Simulation summary

Formula  Space group  System  Theory  Remark  Result  observed
LaSc2Ga3  P4/mmm  -1.6% biaxial strain in the (001) plane  r2SCAN  -  volume 21 Å³ per atom  -
PtPdSi2  Pmn21  -  PBEsol  -  resistivity at 300 K 17 μΩ cm  -
Sn3Cd2O8  C2/m  -  PBEsol  -  formation energy -1.5 eV per atom  -
tetragonal YC2  I4/mmm  +2% biaxial strain in the (001) plane  SOGGA  -  volume 14 Å³ per atom  unstrained YC2 (I4/mmm): volume = 13.95 Å³/atom (diffraction)
K2SCl6  C2/m  -  HISS  doubtful  hole mass (harmonic mean over directions) 1.885 m_e  -
SrLaAg2Ge2  P-3m1  -  HSE06  -  bulk modulus 55 GPa  -
GeSb2Te4  R3m  +2% biaxial strain in the (0001) plane, other dimensions held  rev-vdW-DF2  -  energy relative to the unstrained cell 6.507 meV/atom; mean in-plane stress, positive in tension 1.598 GPa  -
wurtzite indium monoarsenide  P63mc  -  r2SCAN  -  elastic constant C44 23.43 GPa; Poisson's ratio (Hill average) 0.289; Vickers hardness (empirical estimate) 4.284 GPa; longitudinal speed of sound in a polycrystal 4.157 km/s; transverse speed of sound in a polycrystal 2.266 km/s; elastic Debye temperature 246.3 K  InAs (F-43m): Poisson's ratio = 0.28 (polycrystal), microindentation hardness = 380 kgf/mm², longitudinal speed of sound = 4.2 km/s, transverse speed of sound = 2.35 km/s; InAs (zinc blende, F-43m): Debye temperature = 247 K
InZr2Mg  Fm-3m  -  LDA  doubtful: the cell is unstable against strain in DFT  elastic constant C11 83.13 GPa; elastic constant C12 107.3 GPa; elastic constant C44 68.91 GPa  -
Cu2LaAsP  I4mm  on the lattice of LaRu2AsP  HSE12s+SOC  -  density of states within about 0.2 eV of the Fermi level 0.305 states/eV per atom  -
ZnBeGe2As4  I-4  +1% uniaxial strain along [110]  r2SCAN  -  volume 21 Å³ per atom  -
SnTi2Ca2O8  C2/m  -  HSE06  -  calculated band gap 4.8 eV  -